crystal & symmetry & case & method & remark & result & experimental value \\
\hline
zinc-blende iron mononitride (110) surface & - & d$_{slab}$ = 16.2 Å & PBEsol & doubtful & DOS near E$_{F}$ (about ±0.2 eV) 0.606 states/eV per atom & - \\
NbS2 & P63/mmc & - & PBE+D3(BJ) & - & cell length a 3.299 angstrom; c-axis length 11.52 angstrom; calculated density 4.802 g/cm^3; mean nearest-neighbour (NN) spacing 2.464 angstrom; mean spacing of neighbouring layers 5.760 angstrom & a = 3.31, c = 11.89 Å (2H, diffraction), density 4.41 g/cm³ (hexagonal) \\
Heusler LuAu$_{2}$In & - & Zn$_{Au}$ defect, 1 out of 16 & PBE & - & DOS near E$_{F}$ (about ±0.4 eV) 0.358 states/eV per atom & - \\
TaNSe (010) surface & P2$_{1}$/c & d$_{slab}$ = 11.5 Å & PBEsol & - & ionization potential 5.90 eV & - \\
In4Sb3As & P-43m & Si substituting for As, 1 in 4 & PBE & - & cell length a 6.517 angstrom; average nearest-neighbor distance at the 4-coordinate dopant site 2.639 angstrom; volume change per atom -0.532 % & - \\
InAl2N2P & P3m1 & (11-20) surface, 5.2 Å film & AM05 & doubtful: it includes the strain energy of another functional's geometry & surface energy per unit area 1.08 J/m² & - \\
Ti$_{2}$InC (11-20) surface & P6$_{3}$/mmc & d$_{slab}$ = 7.8 Å & PBE & - & DOS near E$_{F}$ (about ±0.2 eV) 0.877 states/eV per atom & - \\
In$_{2}$GaAlAs$_{3}$N & Pm & - & LDA & - & V/N 21.3 Å3/atom & - \\
Cs$_{2}$Pt$_{3}$S$_{4}$ & Fmmm & - & PBE & - & heat of formation -0.76 eV per atom & - \\
SnSi$_{3}$Ge$_{4}$ & Amm2 & C$_{Ge}$ defect (next to 2 Si and 2 Sn), 1 out of 16 & PBE & - & cell length a 4.014 angstrom; length of lattice vector b 8.049 angstrom; c-axis length 11.34 angstrom; average nearest-neighbor distance at the 4-coordinate dopant site 2.107 angstrom; volume change per atom -4.140 % & - \\
SnGeSi$_{2}$O$_{8}$ & Pm & - & PBEsol & - & average distance d$_{avg}$ from Ge to the 6 nearest atoms 1.897 angstrom; average distance d$_{avg}$ from Sn to the 6 nearest atoms 2.021 angstrom & - \\
Fe6Ni2AsP3 & Pm & - & PBEsol & - & V/N 10.9 Å3/atom & - \\